Formula & Space group & Method & Theoretical band gap [eV] & experiment \\
\hline
Heusler ScAu₂Al & - & DFT (r2SCAN) & 0.0 & band gap 0 eV (a metal, no gap) \\
tetragonal Ca1 Fe1 Ge2 Mn1 & P4/nmm & DFT (r2SCAN) & 0.0 & - \\
PdSnS & P213 & hybrid DFT (HSE06) & 0.3 & - \\
cubic CaAuBi & - & DFT (r2SCAN) & 0.0 & - \\